According to DFT-LDA, a sheet of α-SnO [P4/nmm] (1 layer) (remark: doubtful: it includes the strain energy of another functional's geometry) has a formation energy of -1.49 eV/atom.
According to PBE+D3(BJ), Hf4 S16 Ti1 Zr3 [P-3m1] has a formation energy of -1.64 eV/atom.
According to DFT-LDA, a 2D slab of S1 Sb2 Te2 has a formation energy of -0.06 eV/atom.
According to WC, geikielite (magnesium titanate) [R-3] (remark: doubtful: it includes the strain energy of another functional's geometry) has a formation energy of -3.05 eV/atom. As measured, MgTiO3 (R-3) has a formation enthalpy of -1572.6 kJ/mol (298.15 K, solution calorimetry).
According to PET-OMAD-S (machine-learned potential), AlIn2Ga2P5 [I-4m2] has a formation energy of -0.34 eV/atom.
At the GGA-PBEsol level, Cs1 Rb3 Se6 [Cm] shows a formation energy of -0.81 eV/atom.
According to MACE-MPA-0 (machine-learned potential), B1 La1 Ni1 P1 [P4/nmm] has a formation energy of -0.74 eV/atom.
At the GGA-PBEsol level, Co1 Fe3 Ni2 [C2/m] (remark: doubtful: it includes the strain energy of another functional's geometry) shows a formation energy of -0.01 eV/atom.
At the PET-OMat-S+D3(BJ) (machine-learned potential) level, a sheet of BiInSe3 [C2/m] (1 layer) shows a formation energy of -0.38 eV/atom.
According to MACE-MPA-0 (machine-learned potential), Ni4CuAgTe8 [F-43m] has a formation energy of -0.18 eV/atom.
According to r²SCAN, Ir1 Ni1 Pd1 Ru1 Si8 [P2/m] has a formation energy of -0.35 eV/atom.
According to RPBE, YNiO3 [Pnma] (remark: doubtful: it includes the strain energy of another functional's geometry) has a formation energy of -2.03 eV/atom.
At the MACE-MPA-0 (machine-learned potential) level, CsCl-type TiFe shows a formation energy of -0.41 eV/atom. In experiments on it, the formation enthalpy is -45 kJ/mol (at 298 K, by solution calorimetry).
According to GGA-PBE, Al2 La1 O6 Y1 [R32] has a formation energy of -3.24 eV/atom.
According to rev-vdW-DF2, a sheet of SnBiSbTe4 [R3m] (1 layer) has a formation energy of -0.17 eV/atom.
At the revPBE+D3(BJ) level, Ca1 Cu1 P1 [P6₃/mmc] shows a formation energy of -0.87 eV/atom.
According to PBE+D3, Mg1 O6 Zn5 [P31m] (remark: doubtful: it includes the strain energy of another functional's geometry) has a formation energy of -1.63 eV/atom.
At the GGA-PBEsol level, Al5 Eu2 Ga1 Pt2 [Amm2] shows a formation energy of -0.79 eV/atom.
According to GGA-PBE, Hf2 O8 Ti1 V1 [Cm] has a formation energy of -3.09 eV/atom.
At the PET-OMAD-S+D3(BJ) (machine-learned potential) level, tiemannite (mercury selenide) shows a formation energy of -0.13 eV/atom. Experimentally, it has a formation enthalpy of -59 kJ/mol (cubic).
At the optB86b-vdW level, Mo1 Ti1 [Cmmm] (remark: doubtful: it includes the strain energy of another functional's geometry) shows a formation energy of -0.09 eV/atom.
According to GGA-PBEsol, C1 Ge3 Si8 [Pm] has a formation energy of 0.38 eV/atom.
At the MACE-MPA-0 (machine-learned potential) level, Al1 Ga1 In1 O6 Sc1 [Cm] shows a formation energy of -2.64 eV/atom.
According to GGA-PBEsol, Ca1 Cr4 Mg1 O8 [F-43m] (remark: not the ground state) has a formation energy of -2.27 eV/atom.
At the GGA-PBEsol level, I1 K2 N1 O8 [I-4m2] (remark: doubtful: it includes the strain energy of another functional's geometry) shows a formation energy of -0.50 eV/atom.
According to RPBE+D3, Ge1 O4 Sn1 [P2₁] (remark: doubtful: it includes the strain energy of another functional's geometry) has a formation energy of -1.38 eV/atom.
According to DFT-LDA, C2 Li4 N3 P1 [Amm2] (remark: doubtful: it includes the strain energy of another functional's geometry) has a formation energy of -0.53 eV/atom.
According to PET-OMat-S (machine-learned potential), C1 N1 Nb2 [P3m1] has a formation energy of -0.35 eV/atom.
At the GGA-PBEsol level, Nb1 O8 Ta1 W2 [Cmm2] shows a formation energy of -2.33 eV/atom.
At the SevenNet-l3i5 (machine-learned potential) level, In1 O7 Si2 Y1 [C2] shows a formation energy of -2.73 eV/atom.
At the revTPSS level, NbV4Si3 [I4/mcm] (remark: doubtful: it includes the strain energy of another functional's geometry) shows a formation energy of -0.60 eV/atom.
At the GGA-PBE level, Ni1 Ti2 [Fm-3m] (remark: doubtful: it includes the strain energy of another functional's geometry) shows a formation energy of 0.10 eV/atom. In the lab, Ni1 Ti2 (cubic, Fd-3m) shows a formation enthalpy of -80.8 kJ/mol, or -0.279 eV/atom (298 K).